Calculated properties

Formula	Space group	Case	experiment	Theory	Remark	Calculated band gap [eV]
orthorhombic LiGaBr4 (lithium tetrabromogallate)	Cmmm, No. 65	-	-	GW (G0W0@PBE)	-	2.76
CaMnO2	C2/m	-	-	GGA-PBE	doubtful	1.29
Ga2AlN3	P3m1	-	Ga2AlN3 (alloy, P63mc): band gap 4.09 eV (film, photoluminescence peak)	LDA	-	2.65
orthorhombic GeSiO4	Cmmm, No. 65	-	-	GW (G0W0@PBE)	-	5.54
orthorhombic CsInOS	Pmm2, No. 25	-	-	PW91	-	0.30
rhombohedral Al2PAs	R3m, No. 160	biaxially strained by +3% in the (0001) plane	-	HSE06@PBE	-	1.99
alpha-platinum(IV) oxide	P-3m1, No. 164	-	PtO2 (P-3m1): band gap 1.3 eV (film, optical)	GW (G0W0@PBE)	-	2.51
rhombohedral BTO	-	+3% biaxial strain parallel to (0001), zero out-of-plane strain	unstrained BaTiO3 (P4mm): band gap 3.2 eV	GW (G0W0@PBE)	-	4.57